DFT results

At the HSE06 level, tetragonal AlGaSe5 (aluminum gallium selenide) (I-4) shows a calculated smallest direct gap of 2.479 eV, a shear modulus (Hill average) of 21.89 GPa, a Young's modulus (Hill average) of 48.37 GPa, an elastic constant C11 of 51.19 GPa, an elastic constant C12 of -14.22 GPa and an elastic constant C13 of 10.80 GPa.
According to PBEsol, tetragonal Li2CdBr4 (lithium cadmium bromide) (P-42m) has a calculated smallest direct gap of 3.089 eV.
According to DD-RSH-CAM, monoclinic MgSnP2O8 (C2/m) (biaxial ε_∥ = -1.5%, (100) plane) has a calculated smallest direct gap of 7.536 eV.
According to WC, CaSF6 (C2) has a calculated smallest direct gap of 4.422 eV.
According to PBEsol, tetragonal Mg2SiGeSb4 (I-4) has a calculated smallest direct gap of 0.606 eV.
At the r2SCAN level, trigonal Zn3SSe2 (P31m) shows a calculated smallest direct gap of 2.076 eV.
At the HISS level, Sr2BiSbO6 (R-3) shows a calculated smallest direct gap of 4.890 eV.
Measurements on MgGeO3 (Pbca) find an optical gap of 5.68 eV (polycrystal, 295 K, diffuse reflectance). At the HISS level, monoclinic MgGeO3 (P21/m) shows a calculated smallest direct gap of 6.485 eV.
According to r2SCAN, monoclinic LaInSe2 (lanthanum indium selenide) (P21/m) has a calculated smallest direct gap of 1.621 eV.
At the HSE06 level, rhombohedral In2Ga2PAs3 (R3m) (biaxial ε_∥ = +1%, (10-10) plane) shows a calculated smallest direct gap of 0.434 eV.
Experiment gives unstrained In2S3 (β, I41/amd) a smallest direct gap of 2.0 eV (300 K, optical). According to mBJ, rhombohedral In2S3 (indium sulfide) (R-3c) (biaxial ε_∥ = -2%, (11-20) plane) has a calculated smallest direct gap of 2.052 eV.
According to HISS+SOC, CdPb2Se3 (P-3m1) has a calculated smallest direct gap of 0.764 eV and a hole mass (harmonic mean over directions) of 0.262 m_e.
At the LDA level, orthorhombic LiNO2 (Imm2) shows a calculated smallest direct gap of 2.028 eV.
According to HSE06, monoclinic K2PbSTe (P21/m) has a calculated smallest direct gap of 1.912 eV.
Experimentally, Ag3CuS2 (I41/amd) has an optical gap of 1.05 eV (at room temperature, by diffuse reflectance, on a powder). At the SCAN+rVV10 level, rhombohedral Ag3CuS2 (silver copper sulfide) (R-3m) shows a calculated smallest direct gap of 1.727 eV.
At the r2SCAN level, GaAl2P2Sb (I-4m2) (at 2 GPa) shows a calculated smallest direct gap of 1.328 eV.